Calculations on ZrMoSn2S8 [C2/m] (-1.2% uniaxial strain along [100]) with PET-MAD-S 1.6 (machine-learned potential) yield an atomic volume of 23.2 Å3/atom. Calculations on tetragonal Ba2FeTaO6 (barium iron tantalate) [P4/mmm] (-1.6% isotropic strain within the (001) plane) with GAM (remark: not the ground state) yield an atomic volume of 13.9 Å3/atom. Calculations on NbMn8Ru3 [P3m1] with r²SCAN yield an atomic volume of 11.8 Å3/atom. With r²SCAN, we obtain for trigonal Nb2SrBa3O9 [P-3m1] (ε_[11-20] = -1.2%, uniaxial) an atomic volume of 15.6 Å3/atom. Experiment gives unstrained Nb2SrBa3O9 (P63/mmc) a volume of 16.33 Å³/atom (diffraction). With PET-MAD-S 1.6+D3(BJ) (machine-learned potential), we obtain for C4Br2F6Te [C2/c] (at 4.5 GPa) an atomic volume of 14.7 Å3/atom. With r²SCAN, we obtain for trigonal VTiZrN3 [P3m1] (-1.5% isotropic strain within the (11-20) plane) an atomic volume of 9.9 Å3/atom. With LDA, we obtain for tetragonal CdPb2S3 [I4/mmm] (+0.5% isotropic strain within the (110) plane) an atomic volume of 23.3 Å3/atom. Calculations on triclinic C8H8O2Te2 [P-1] with r²SCAN+D3(BJ)-ATM yield an atomic volume of 11.7 Å3/atom.